{"compound": "ordered ScCl₁.₅Br₁.₅", "space_group": "Pm", "method": "PET-MAD-S 1.6 (machine-learned potential)", "modulus of rigidity (Hill average) [GPa]": 9.34, "Young's modulus (Voigt–Reuss–Hill average) [GPa]": 22.16}
{"compound": "AuAg₂Sn", "space_group": "Fm3̄m", "system": "on the lattice of LiAg2Sn", "method": "PBEsol", "average nearest-neighbour interatomic distance [Å]": 2.836, "mean distance between the gold site and the 8 closest atoms [Å]": 2.836}
{"compound": "hafnium monocarbide (HfC)", "space_group": "Fm3̄m", "system": "on the lattice of HfN", "method": "PBEsol", "theoretical energy gap [eV]": 0.00}
{"compound": "ordered SnS₀.₇₅Se₁.₂₅", "space_group": "P3m1", "system": "on the lattice of Mo4S3Se5", "method": "PBE+D3(BJ)", "remark": "doubtful", "density of states N(E) averaged over approximately EF ± 0.4 eV [states/eV per atom]": 0.560}
{"compound": "Hg₂Mg₃S₂Se₃", "space_group": "R3m", "method": "PBEsol", "remark": "doubtful: the gap is so narrow that the bands may be inverted", "electron effective mass [m₀]": 0.06}
{"compound": "Ti₂WAl₅", "space_group": "Pmm2", "system": "+1% biaxial strain in the (001) plane", "method": "EAM (force field)", "strain energy [meV/atom]": 0.408, "mean in-plane normal stress in the tension-positive convention [GPa]": 0.362}
{"compound": "HfGeSi₂O₈", "space_group": "P2", "method": "r2SCAN", "ΔEf [eV/atom]": -2.72}
{"compound": "magnesium tantalate (MgTa₂O₆)", "space_group": "P4₂/mnm", "method": "PET-OMat-S (machine-learned potential)", "V/N [Å3/atom]": 11.7, "observed": "volume = 11.38 Å³/atom (diffraction)"}